crystal & symmetry & system & measured & theory & remark & result \\
\hline
Ge2HfN4 & Cc & +1% biaxial strain in the (100) plane & - & DFT-PBEsol & - & volume per atom 11.9 Å^3/atom \\
BaNi2GeSn & I4mm & - & - & DFT-PBE & - & volume per atom 22.2 Å^3/atom \\
beta-germanium(IV) nitride & P6$_{3}$/m & -3.6% biaxial strain in the (0001) plane & - & DFT-PBEsol & - & strain perpendicular to the (0001) plane 2.027 % \\
In$_{2}$Ga$_{4}$P$_{5}$As & Cm & -2.4% uniaxial strain along [100] & - & DFT-PBEsol & - & direction-averaged hole mass m$_{h}$ (harmonic mean) 0.205 m0; energy relative to the unstrained structure 4.733 meV per atom; uniaxial stress σ (positive in tension) -2.736 GPa \\
AuInSe2 & P-4m2 & - & - & rSCAN & - & calculated bandgap 0.00 eV \\
YInS$_{2}$Cl$_{2}$ & - & sheet & - & DFT-PBE & doubtful & electron affinity (EA) 4.20 eV \\
lonsdaleite germanium & - & - & Ge (Fd-3m): volume = 22.64 Å³/atom (298 K, diffraction) & PET-MAD-S 1.6 (machine-learned potential) & - & volume per atom 23.0 Å^3/atom \\
CdHgSSe & P3m1 & - & - & Stillinger-Weber (force field) & without LO-TO splitting & maximum zone-center phonon frequency (no LO-TO splitting) 357 cm^-1 \\
wurtzite SiGe & - & +4.5% biaxial strain in the (0001) plane & - & DFT (r2SCAN) & - & length of lattice vector a 4.090 Å; unit-cell parameter c 6.400 Å; crystal density 3.608 g/cm3; average nearest-neighbor distance 2.432 Å; smallest first-neighbour distance of germanium 2.432 Å; distance from germanium to the furthest atom in its first coordination sphere 2.483 Å \\
CdSc$_{2}$S$_{4}$ & I$\bar{4}$ & - & - & SCAN & - & direction-averaged hole mass m$_{h}$ (harmonic mean) 2.457 m0 \\
Fe$_{2}$PtNi$_{5}$ & Pmmm & - & - & DFT-PBE & - & crystal density 10.53 g/cm3; average nearest-neighbor distance 2.519 Å; length of lattice vector a 3.624 Å; lattice constant b 3.624 Å; unit-cell parameter c 7.209 Å; mean bond length between the Pt site and its 12 nearest neighbours 2.592 Å \\
Ta$_{3}$VC$_{4}$ & P2$_{1}$/m & +2% biaxial strain in the (001) plane & - & DFT-PBEsol & - & distance from carbon to the furthest atom in its first coordination sphere 2.268 Å; strain perpendicular to the (001) plane -1.360 % \\
YSc$_{2}$GaN$_{4}$ & R3m & - & - & PET-MAD-S 1.6+D3(BJ) (machine-learned potential) & - & K$_{0}$ 195 GPa \\
Fe$_{3}$CoNi$_{2}$ & C2/m & +2% biaxial strain in the (001) plane & - & SevenNet-0 (machine-learned potential) & - & volume per atom 11.5 Å^3/atom \\
trigonal Te & P3221 & - & band gap = 0.33 eV & DFT (r2SCAN) & - & calculated min. direct gap 0.522 eV \\
TaMoSe$_{3}$Te & P3m1 & -1.5% uniaxial strain along [1-100], other dimensions held & - & DFT (LDA) & - & electronic density of states near the Fermi level (within about 0.2 eV) 0.637 states/eV per atom \\